Simulation summary

Within LDA, rhombohedral AlGa (R-3m, #166) (under biaxial strain of -1.5% in the (10-10) plane) is found to have a volume per atom of 16.3 Å3/atom.
tetragonal CdF2 (P42/mnm, #136) was studied in GGA-PBE, where its volume per atom equals 16.0 Å3/atom. Experiment gives CdF2 (Fm-3m) a volume of 13.03 Å³/atom (diffraction).
Within PET-OMAD-S (machine-learned potential), TiGeC2 (P63mc) (at 6 GPa) is found to have a volume per atom of 12.1 Å3/atom.
Within GGA-PBE, monoclinic InAgSTe (Cc, #9) (67% unlike-species pairs, P1 ordering) is found to have a volume per atom of 29.7 Å3/atom.
PbSi4C5 (R3m) (-3.6% biaxial strain in the (0001) plane) was studied in GGA-PBE, where its volume per atom equals 11.2 Å3/atom.
monoclinic Cd4S3Se (C2/m, #12) (under biaxial strain of -0.5% in the (001) plane) was studied in r²SCAN, where its volume per atom equals 20.9 Å3/atom.
orthorhombic Cu7Ni (Cmmm, #65) (at 12 GPa) was studied in EAM (force field), where its volume per atom equals 10.8 Å3/atom.
Within GGA-PBE, rhombohedral CuAgCl2 (R3m, #160) (at 3 GPa) is found to have a volume per atom of 21.4 Å3/atom.
tetragonal Hg2MnLu (P4/mmm, #123) was studied in MACE-MPA-0 (machine-learned potential), where its volume per atom equals 21.2 Å3/atom.
trigonal Al2TiHf3C2 (P-3m1, #164) (under biaxial strain of -0.75% in the (0001) plane) was studied in PET-OMAD-S (machine-learned potential), where its volume per atom equals 15.5 Å3/atom.
Within PET-MAD-S 1.6 (machine-learned potential), monoclinic GeSiO4 (C2, #5) (under biaxial strain of -3% in the (001) plane) is found to have a volume per atom of 14.6 Å3/atom.
orthorhombic NbTi2HfSi4 (Pmmm, #47) (under biaxial strain of +1.2% in the (001) plane) was studied in r²SCAN, where its volume per atom equals 15.8 Å3/atom.
Within LDA, orthorhombic Ta2LiKO6 (Pmm2, #25) is found to have a volume per atom of 12.3 Å3/atom.
Within GGA-PBEsol, cubic Ni (Fm-3m, #225) ((111)-layered antiferromagnetic order) is found to have a volume per atom of 10.3 Å3/atom. Experimentally, Ni (Fm-3m) has a volume of 10.94 Å³/atom (293 K, diffraction).
Within optB88-vdW, hexagonal WSi2 (P6/mmm, #191) is found to have a volume per atom of 14.4 Å3/atom. As measured, WSi2 (I4/mmm) has a volume of 13.48 Å³/atom (diffraction).
orthorhombic Si2CN4 (Aea2, #41) was studied in GFN1-xTB (tight binding), where its volume per atom equals 14.3 Å3/atom.
trigonal CdCuO2 (P3m1, #156) was studied in LDA, where its volume per atom equals 12.9 Å3/atom.
trigonal Si2C (P-3m1, #164) was studied in GFN1-xTB (tight binding), where its volume per atom equals 16.0 Å3/atom.
Co3Mn4O6F6 (I-43m) was studied in PBE+U, where its volume per atom equals 14.1 Å3/atom.
Within EAM (force field), orthorhombic MoWTa (Fmm2, #42) is found to have a volume per atom of 16.4 Å3/atom.
trigonal HfKCsF6 (P3m1, #156) (under biaxial strain of -2.4% in the (0001) plane) was studied in GGA-PBE, where its volume per atom equals 18.3 Å3/atom.
Within PET-MAD-S 1.6 (machine-learned potential), monoclinic Al3Ga2InSb6 (Cm, #8) is found to have a volume per atom of 30.2 Å3/atom.
rhombohedral FeNi (R-3m, #166) was studied in GGA-PBEsol, where its volume per atom equals 10.8 Å3/atom. In experiments on FeNi (P4/mmm), the volume is 11.49 Å³/atom (diffraction).
trigonal Zn5HgS3Se3 (P3m1, #156) was studied in GGA-PBE, where its volume per atom equals 22.9 Å3/atom.